First-principles data

Within GGA-PBEsol, a (110)-oriented MgSnP2 surface in I-42d (6.3 Å thick film) is found to have a conduction band minimum below the vacuum level of 4.59 eV.
An isolated sheet of ordered H2Cd0.5Zn0.5O2 in P2/m (1L nanosheet) was studied in HSE06@PBE, where its conduction band minimum below the vacuum level equals 1.56 eV.
a (010)-oriented ordered AlP0.75As0.25 surface in Cm (7.8 Å thick film) was studied in PBE0@PBE, where its conduction band minimum below the vacuum level equals 3.80 eV.
a (110)-oriented zinc-blende Si0.5Ge0.5 surface in F-43m (5.9-Å-thick slab passivated with hydrogen) was studied in GGA-PBEsol, where its conduction band minimum below the vacuum level equals 3.23 eV.
An isolated sheet of ZrSSe in P-3m1 (1L nanosheet) was studied in rSCAN (remark: doubtful), where its conduction band minimum below the vacuum level equals 5.28 eV.
a (11-20)-oriented ordered Ga0.25Al0.75N surface in P3m1 (7.9 Å thick film) was studied in rSCAN, where its conduction band minimum below the vacuum level equals 3.21 eV.
Within GGA-PBE, an isolated sheet of CdHfCl6 in R3 (3L) (remark: doubtful: the reference from which the result counts may be unsound) is found to have a conduction band minimum below the vacuum level of 4.37 eV.
A sheet of BiSbSeTe2 in P2/m (3 layers) was studied in r²SCAN+D3(BJ), where its conduction band minimum below the vacuum level equals 4.46 eV.
The (010) surface of YScIn2N4 in Cm (6.6 Å film) was studied in r²SCAN, where its conduction band minimum below the vacuum level equals 3.63 eV.
An isolated sheet of NbSe2Br2 was studied in optB88-vdW, where its conduction band minimum below the vacuum level equals 4.36 eV.
Within GGA-PBEsol, a (11-20)-oriented ordered In0.5Ga0.5Sb0.5As0.5 surface in P3m1 (8.5 Å thick film) is found to have a conduction band minimum below the vacuum level of 3.88 eV.
Within optB88-vdW, an isolated sheet of PtS2 in P-3m1 (4L) is found to have a conduction band minimum below the vacuum level of 5.06 eV.
Within GGA-PBEsol, the (100) facet of bridgmanite (MgSiO3) in Pnma (9.9 Å thick film) is found to have a conduction band minimum below the vacuum level of 2.90 eV.
Within revPBE+D3(BJ), a (11-20)-oriented AlB3N4 surface in P3m1 (4.1 Å thick film) is found to have a conduction band minimum below the vacuum level of 3.38 eV.
a (11-20)-oriented GeSiCSn surface in P3m1 (7.5 Å thick film) was studied in r²SCAN, where its conduction band minimum below the vacuum level equals 4.40 eV.
Within HSE06@PBE, an isolated sheet of WS2 in P6_3/mmc (2L) is found to have a conduction band minimum below the vacuum level of 3.59 eV. Experimentally, WS2 (R3m) has an electron affinity of 3.62 eV (film, 1 layer, inverse photoemission with UPS).